First-principles data

Q: What does r²SCAN+rVV10 give for SnGeTe2 (Pm)?
A: The atomic volume is 33.3 Å3/atom.

Q: What does PET-OMat-S (machine-learned potential) give for Mn3Pt2 (P4/mmm) (+1% uniaxial strain along [100]) (remark: not the ground state)?
A: The lowest zone-center optical phonon frequency (negative if imaginary) is 43.38 cm⁻¹.

Task: estimate the HSE06 result for Cs2Cd2SSe2 (C2/m).
Answer: theoretical energy band gap 2.33 eV

Task: estimate the HSE06 result for MgTaN₂ (#166).
Answer: mean density of states in a window of roughly ±0.4 eV centred on EF 0.217 states/eV per atom

Q: What does TASK give for GeHfO₄ (#65)?
A: The harmonic mean of the directional hole effective masses is 1.887 m_e.

Task: estimate the PBEsol result for LaZnGe (#191).
Answer: mean density of states in a window of roughly ±0.2 eV centred on EF 0.664 states/eV per atom, shear modulus (VRH average) 33.54 GPa, E_VRH 86.39 GPa, elastic modulus C11 121.7 GPa, elastic modulus C12 50.16 GPa and elastic modulus C13 51.46 GPa

Task: estimate the PBEsol result for CaAuInGa (C2/m) (at 4.5 GPa).
Answer: lowest zone-center optical phonon frequency (negative if imaginary) 69.20 cm⁻¹

Q: What does PBEsol give for Cu₂B₂STeSe₂ (#5)?
A: The atomic volume is 16.8 Å3/atom.

Q: What does r2SCAN give for B2AsP (R3m) (4 + 4 superlattice)?
A: The D_calc is 4.178 g/cm³, the average nearest-neighbor distance ⟨dNN⟩ is 1.996 angstrom, the lattice constant a is 3.297 angstrom, the c lattice constant is 64.61 angstrom, the average distance from P to its 4 nearest neighbors is 1.996 angstrom and the average distance from As to its 4 nearest neighbors is 2.042 angstrom.

Q: What does r2SCAN give for SnC₅Si₂ (#38) (remark: without LO-TO splitting)?
A: The ω_max(Γ) is 1180 cm⁻¹.

Task: estimate the Stillinger-Weber (force field) result for cadmoselite (CdSe) (-1.5% biaxial strain in the (0001) plane).
Answer: total energy per atom referenced to zero strain 4.552 meV/atom and mean in-plane stress (negative in compression) -1.786 GPa

Task: estimate the r2SCAN result for HgZnTe₂ (#26).
Answer: atomic volume 31.8 Å3/atom

Task: estimate the AM05+U result for KCuCl₂ (#122) (+1.5% biaxial strain in the (001) plane).
Answer: average electronic part of the relative permittivity 3.098 and directionally averaged long-wavelength refractive index 1.760

Task: estimate the r2SCAN result for W2InGaO8 (Imm2) (at 1.5 GPa).
Answer: lattice constant a 6.574 angstrom, lattice parameter b 6.578 angstrom, c lattice constant 6.241 angstrom, D_calc 8.369 g/cm³, average nearest-neighbor distance ⟨dNN⟩ 1.957 angstrom and shortest O nearest-neighbour distance 1.907 angstrom

Task: estimate the HSE06 result for CdIn₂S₄ (#87).
Answer: atomic volume 26.8 Å3/atom
Experimentally, CdIn2S4 (Fd-3m) has a volume of 22.48 Å³/atom (diffraction).

Q: What does rVV10 give for C15 LaPt₂ (#227)?
A: The atomic volume is 21.0 Å3/atom.
In experiments on LaPt2 (Fd-3m), the volume is 19.58 Å³/atom (diffraction).

Task: estimate the HSE06 result for ScZr₂Al (#123).
Answer: mean density of states in a window of roughly ±0.2 eV centred on EF 0.705 states/eV per atom and average vF 3.414 10⁵ m/s

Task: estimate the LDA result for stannite Cu₂ZnSnSe₄.
Answer: lowest zone-center optical phonon frequency (negative if imaginary) 58.13 cm⁻¹

Task: estimate the r2SCAN result for CuMgZnAlS₄ (#82).
Answer: atomic volume 19.7 Å3/atom

Q: What does HSE06 give for KRbMg₃GeP₄ (#3) (remark: doubtful: it includes the strain energy of another functional's geometry)?
A: The ΔH_mix relative to Rb₂Mg₃GeP₄ (C222) and K₂Mg₃GeP₄ (C222) is 0.275 meV/atom.

Q: What does r2SCAN give for half-Heusler YNiBi (at 2 GPa)?
A: The atomic volume is 21.9 Å3/atom.

Task: estimate the r2SCAN result for In₃Al₂As₅ (#160) (+1.5% uniaxial strain along [0001]) (remark: without LO-TO splitting).
Answer: ω_max(Γ) 360 cm⁻¹

Task: estimate the PBEsol result for Si4GeC3 (P-43m) (-1.6% biaxial strain in the (001) plane).
Answer: atomic volume 12.3 Å3/atom

Task: estimate the r2SCAN result for MgMoO₄ (#88).
Answer: me* 1.38 m_e